Formula	Symmetry	System	Functional	Atomic volume [Å^3/atom]	measured
Br6EuK3Rb	R-3c, No. 167	-	PBE+U	38.5	-
HfSSe	P3m1, No. 156	under uniaxial strain of -4.5% in the [0001] direction	DFT (LDA)	21.1	-
HfO6Sr2Ti	P4/mmm, No. 123	67% unlike-species pairs, P4/mmm ordering	DFT-PBEsol	12.8	-
zinc blende manganese mononitride	-	-	PET-OMat-S (machine-learned potential)	10.0	-
zirconium disulfide	P-3m1, No. 164	-	DFT (LDA)	20.9	-
CuAl4	Ccce	-	DFT (LDA)	16.1	-
zirconia	Pbca, No. 61	-	PET-OMat-S (machine-learned potential)	13.6	ZrO2 (P21/c): volume 11.88 Å³/atom (diffraction)
GeLa2O6Pb	P4/mmm, No. 123	-	WC	14.5	-